* Ga2SbBi in I-42d, No. 122: r²SCAN-L electronic density of states near the Fermi level (within about 0.2 eV) 0.022 states/eV per atom
* Ga2AlNP2 in P3m1: PBEsol+D3 E_f -0.43 eV/atom
* Ag2ZnSiSe4 in Pmn2_1, No. 31: r2SCAN harmonic average of the effective mass of holes over crystal directions 0.657 m0, highest zone-center phonon frequency of the computed cell 426.1 cm-1
* ZrS2 in P6_3mc, No. 186: LDA (remark: without LO-TO splitting) top zone-centre optical mode 346 cm-1 [measured: ZrS2 (P-3m1): highest zone-centre phonon 335 cm⁻¹ (Raman at room temperature)]
* CdInPTe in R3m, No. 160: PBEsol E_f -0.23 eV/atom
* SrPdCu4 in F-43m, No. 216: SevenNet-0 (machine-learned potential) (remark: without LO-TO splitting) top zone-centre optical mode 270 cm-1
* CaBi2SnO6 in R3, No. 146, +1% uniaxial strain along [11-20], other dimensions held: PBEsol minimum optical phonon frequency ω_min at the Γ point (imaginary modes negative) 71.96 cm-1, average electronic part of the relative permittivity 5.635, mean long-wavelength refractive index 2.374
* Al5N2P2As in R3m, No. 160: PET-OMat-S (machine-learned potential) bulk modulus 95 GPa